Simulation summary

Ba3Ti2S6 [I4/mmm]
functional: PET-OMat-S (machine-learned potential)
K<sub>0</sub>: 48 GPa

LaPdGa [Imm2]
functional: r2SCAN
ΔE<sub>f</sub>: -0.9 eV/atom

PbC<sub>2</sub>N<sub>2</sub>S<sub>2</sub> [P-1, No. 2]
functional: r2SCAN+rVV10
average volume per atom: 19 Å3/atom
experimental value: PbC2N2S2 (C2/c): volume 18.62 Å³/atom (diffraction)

Sn<sub>3</sub>S<sub>4</sub>Se<sub>2</sub> [Cm, No. 8]
functional: LDA
remark: doubtful
m<sub>e</sub>*: 0.30 m₀

calcium aluminum nitride Ca<sub>3</sub>AlN [Pm-3m, No. 221], same cell size and shape as Ca<sub>3</sub>GaN
functional: SevenNet-l3i5 (machine-learned potential)
remark: without LO-TO splitting
highest optical phonon frequency at Γ: 358 cm^-1

tin titanium selenide Sn<sub>2</sub>TiSe<sub>6</sub> [C2/m, No. 12]
functional: HSE06
computed bandgap: 0.0 eV

Cs<sub>4</sub>Au<sub>2</sub>PBi [Amm2, No. 38]
functional: rMS-RPBEl
average volume per atom: 44 Å3/atom

La<sub>2</sub>CuSbS<sub>5</sub> [Ima2, No. 46]
functional: rev-vdW-DF2
computed bandgap: 1.5 eV
experimental value: band gap 2.06 eV

B3 BeS
functional: PBEsol
computed smallest valence-to-conduction band gap at the same k-point: 5.538 eV

beta-Si<sub>3</sub>N<sub>4</sub> [P6<sub>3</sub>/m, No. 176], -1% [0001] uniaxial strain
functional: HSE06
computed smallest valence-to-conduction band gap at the same k-point: 6.167 eV
experimental value: unstrained Si3N4 (c (cubic), Fd-3m): band gap 4.8 eV

KPt2P2 [I4/mmm]
functional: HISS
density of states within about 0.2 eV of the Fermi energy: 0.284 states/eV per atom

Cd<sub>4</sub>SeSPo<sub>2</sub> [I-4, No. 82]
functional: PET-MAD-S 1.6 (machine-learned potential)
speed of sound (shear waves, polycrystal): 1.440 km s⁻¹
Debye temperature Θ<sub>D</sub> from the average sound velocity: 151.9 K

beryllium oxide BeO [P6<sub>3</sub>/m, No. 176], at 4.5 GPa
functional: SG4
average volume per atom: 8 Å3/atom
experimental value: BeO (P63mc) at ambient pressure: volume 6.90 Å³/atom (diffraction)

scandium copper silicide ScCuSi [P6<sub>3</sub>/mmc, No. 194], +0.8% biaxial strain parallel to (0001)
functional: LDA
average volume per atom: 15 Å3/atom

CdAlSbSe [R3m], -3% biaxial strain in the (0001) plane
functional: PBEsol
computed smallest valence-to-conduction band gap at the same k-point: 0.269 eV

zirconium titanium telluride Zr<sub>3</sub>Ti<sub>3</sub>Te<sub>4</sub> [Amm2, No. 38]
functional: rVV10
remark: doubtful
density of states within about 0.2 eV of the Fermi energy: 0.667 states/eV per atom

Ba2SrPbTe4 [P2/m]
functional: r2SCAN
remark: doubtful
m<sub>e</sub>*: 0.41 m₀

BaRh2Cd [R-3m]
functional: r2SCAN
average volume per atom: 25 Å3/atom

AsF<sub>4</sub> [P1, No. 1], at 6 GPa
functional: HSE06+D3(BJ)
average volume per atom: 12 Å3/atom

KTlPdCl<sub>3</sub>Br [Pm, No. 6]
functional: vdW-DF3-opt2
average volume per atom: 30 Å3/atom

intermetallic RhIr<sub>2</sub> [I4/mmm, No. 139], same cell size and shape as RhCu<sub>2</sub>
functional: r2SCAN
ab-plane ρ × λ: 3.372 10⁻¹⁶ Ω m²
ρλ product along [001]: 4.613 10⁻¹⁶ Ω m²

intermetallic Mg<sub>6</sub>La<sub>4</sub>CuAg [Fmm2, No. 42]
functional: AM05
ΔE<sub>f</sub>: -0.1 eV/atom

HfCuGe [P-6m2]
functional: r2SCAN+rVV10+SOC
average volume per atom: 16 Å3/atom

sodium indium gallium telluride Na<sub>2</sub>InGaTe<sub>4</sub> [I-4, No. 82]
functional: PET-OMAD-S (machine-learned potential)
ΔE<sub>f</sub>: -0.5 eV/atom

magnesium cadmium selenide MgCd<sub>3</sub>Se<sub>4</sub> [P-43m, No. 215]
functional: r2SCAN+D3(BJ)-ATM
orientationally averaged electronic relative permittivity ε<sub>r</sub>,∞: 5.752
n<sub>avg</sub> (long-wavelength limit, mean over directions): 2.398
optical anisotropy Δn (n<sub>e</sub> − n<sub>o</sub>): 0.000

Y2InAlS6 [R3]
functional: LDA
remark: doubtful
m<sub>e</sub>*: 1.32 m₀

delafossite PdCoO<sub>2</sub>, sheared by +1.2% between the [11-20] and [1-100] axes
functional: r2SCAN
room-temperature resistivity: 5 μΩ cm
experimental value: unstrained PdCoO2 (R-3m): resistivity 1070 μΩ cm (single crystal, along c, 300 K)

gold indium bismuth antimonide Au<sub>2</sub>In<sub>2</sub>BiSb [P-4m2, No. 115], +3% biaxial strain parallel to (001)
functional: HSE06
average volume per atom: 26 Å3/atom

Al2BAs3 [P3m1]
functional: PBEsol
average volume per atom: 20 Å3/atom

RuSi<sub>2</sub>Al<sub>6</sub> [P-62m, No. 189]
functional: r2SCAN+SOC
average volume per atom: 16 Å3/atom

intermetallic TaNbCo<sub>4</sub>Al<sub>6</sub> [I4/mmm, No. 139], +1% biaxial strain parallel to (100)
functional: r2SCAN+SOC
average volume per atom: 13 Å3/atom

intermetallic BaCuSn [P-6m2, No. 187], same cell size and shape as BaAuSn
functional: r2SCAN
ab-plane ρ × λ: 26.45 10⁻¹⁶ Ω m²
ρλ product along [001]: 13.97 10⁻¹⁶ Ω m²